DFT results

Crystal, Symmetry, lab value, Functional, E_f [eV per atom]
PrLuO3 perovskite, -, -, r2SCAN+rVV10, -3.78
CaCu5, P6/mmm, -, r2SCAN, -0.12
Ca5CuSi3, P63/mcm, -, r2SCAN, -0.28
TiSnO4, P-421m, -, r2SCAN+U, -2.60
Zn3BeO4, I-42m, -, r2SCAN, -1.93
TiWCu, P4/nmm, -, r2SCAN, -0.12
GaMoO3, C2/c, -, r2SCAN+U, -1.97
BaSr5O6, C2/m, -, r2SCAN, -2.92
La5Au2, C2/c, -, r2SCAN, -0.52
SrLu2O4, Cmcm, -, r2SCAN, -3.60
Li4Zn3In, P-4m2, -, r2SCAN, -0.27
LiTaTeO6, R3, -, r2SCAN+rVV10, -2.14
Ba2InO3I, P4/nmm, -, r2SCAN, -2.38
SrW4O12, Im-3m, -, r2SCAN+rVV10, -2.52
MnPdSO6, P-31c, -, r2SCAN+U, -1.12
Nb5Te2, I4/mmm, -, rev-vdW-DF2, -0.22
monoclinic germanium phosphide, -, formation enthalpy -0.109 eV/atom (298.15 K), r2SCAN+D4, -0.02
Ti2Co12P7, P-6, -, r2SCAN, -0.65
Y4ZnGa3, Imm2, -, revTPSS, -0.62
rhombohedral bismuth telluride, -, "formation enthalpy -79.1 kJ/mol, or -0.164 eV per atom (at 298 K, by electromotive force measurements)", HSE06, -0.26
ZnAlAsTe, R3m, -, HSE06+D3, -0.49
Ag2CuAsSe4, I-4, -, HSE06, -0.18
Zn3BeS4, R3m, -, r2SCAN, -1.01
Tl4GeS4, Cc, -, r2SCAN+rVV10, -0.50